PBE+D3(BJ) predicts that cubic AlSb has a mean atomic volume of 29.0 A^3/atom. As measured, AlSb (F-43m) has a volume of 28.86 Å³/atom (diffraction).

rev-vdW-DF2 predicts that PtInNb₆ (Pm3̄, cubic) (superlattice period 1 + 1) has a density of states within about 0.4 eV of the Fermi energy of 1.146 states/eV per atom.

r2SCAN+D3(BJ) predicts that a sheet of Bi₂SeTe₂ has a formation energy of -0.24 eV/atom.

PBEsol predicts that ordered RbLiSe₀.₅S₀.₅ (P4mm, tetragonal) (superlattice period 1 + 1) has a conduction-band effective mass of 0.28 mₑ.

LDA predicts that HfSi2C3 (P63mc) has a mh* (harmonic average over directions) of 0.428 mₑ.

r2SCAN+D3(BJ) gives ordered Ta₀.₅Nb₀.₅Se₀.₅S₀.₅Te (P3m1, trigonal) (superlattice period 1 + 1) a density of 7.378 g/cc, an average nearest-neighbor distance ⟨dNN⟩ of 2.620 Å, a unit-cell edge length a of 3.536 Å, a length of lattice vector c of 13.31 Å, a mean nearest-neighbour (NN) distance of sulfur for a coordination number of 3 of 2.473 Å and a mean nearest-neighbour (NN) distance of selenium for a coordination number of 3 of 2.588 Å.

GFN1-xTB (tight binding) predicts that Ga₂Al₂P₃N (Cm, monoclinic) (superlattice period 2 + 2) has a mean atomic volume of 19.7 A^3/atom.

PBEsol+D3 gives a sheet of InTe a CBM depth below vacuum of 3.96 eV.

rigid-ion Morse (force field) gives SnZrSrBaO₆ (Pmmm, orthorhombic) (superlattice period 1 + 1) a mean atomic volume of 14.2 A^3/atom.

PBEsol gives PdPtGeSi (Pm, monoclinic) a mean nearest-neighbour (NN) distance of palladium for a coordination number of 10 of 2.693 Å.

PBEsol gives Li2Mg2BiAs (Pmm2) (3 + 3 superlattice) a density of 4.818 g/cc, an average nearest-neighbor distance ⟨dNN⟩ of 2.723 Å, a unit-cell edge length a of 4.053 Å, a length of lattice vector b of 12.54 Å, a length of lattice vector c of 7.047 Å and a mean nearest-neighbour (NN) distance of arsenic for a coordination number of 9 of 2.761 Å.

PBEsol predicts that Fe₂SiP (Pmc2₁, orthorhombic) has a density of states within about 0.4 eV of the Fermi energy of 0.738 states/eV per atom.